Simulation summary

crystal, space group, expt., method, mean atomic volume [Å^3/atom]
hexagonal Ti3Ge2N4, "P63/mmc, No. 194", -, DFT-r2SCAN, 11.3
rhombohedral PbGa2InAu2, "R3m, No. 160", -, r²SCAN+rVV10, 22.3
cubic SnFeRu2, "Fm-3m, No. 225", volume 14.91 Å³/atom (diffraction), DFT-r2SCAN, 14.8
tetragonal YCa2NaO4, "I4/mmm, No. 139", -, DFT-r2SCAN, 13.6
monoclinic InGaO3, C2/m, InGaO3 (P63/mmc): volume 11.42 Å³/atom (diffraction), r²SCAN+rVV10, 12.2
cristobalite-like GeSe2, I-42d, -, r²SCAN+rVV10, 27.0
monoclinic Hf2N2IBr, "P21/m, No. 11", -, r²SCAN+D4, 20.1
cubic Cu2ScY, "Fm-3m, No. 225", -, DFT-PBE, 19.2